Simulation summary

[rVV10] SnReMo2S8 in Pmm2, Pmm2 ordered phase, 0% dissimilar pairs: V/N = 19.7 Å3/atom
[SCAN] MoGe2 in P6222: V/N = 14.9 Å3/atom; vs experiment: MoGe2 (Pnma): volume 15.65 Å³/atom (diffraction)
[GFN1-xTB (tight binding)] Ti4N3 in I4/mmm, pressurized to 5 GPa: V/N = 10.3 Å3/atom
[HSE06+D3] C14H20CuF12N2O2 in P2/c: V/N = 9.6 Å3/atom; vs experiment: volume 10.31 Å³/atom (295 K, diffraction)
[DFT-PBEsol] MgC2 in P42/mnm: V/N = 12.6 Å3/atom
[r2SCAN+rVV10] AgCu2Co3Sb6 in R-3: V/N = 18.3 Å3/atom
[PET-OMat-S (machine-learned potential)] TiCoBi in F-43m: V/N = 18.3 Å3/atom
[PET-OMat-S (machine-learned potential)] AlSb in Cmcm: V/N = 24.7 Å3/atom; vs experiment: AlSb (F-43m): volume 28.86 Å³/atom (diffraction)
[DFT (r2SCAN)] HgZn3MnZr in R3m (remark: doubtful): V/N = 16.8 Å3/atom
[MACE-MPA-0 (machine-learned potential)] CuBa4O5 in I4/m: V/N = 19.4 Å3/atom
[SevenNet-l3i5 (machine-learned potential)] AuEuTeF in P4/nmm: V/N = 22.2 Å3/atom
[DFT (r2SCAN)] CuAu3 in Pmmn, (001)-plane biaxial strain: +0.8%: V/N = 16.3 Å3/atom; vs experiment: unstrained CuAu3 (Pm-3m): volume 15.76 Å³/atom (diffraction)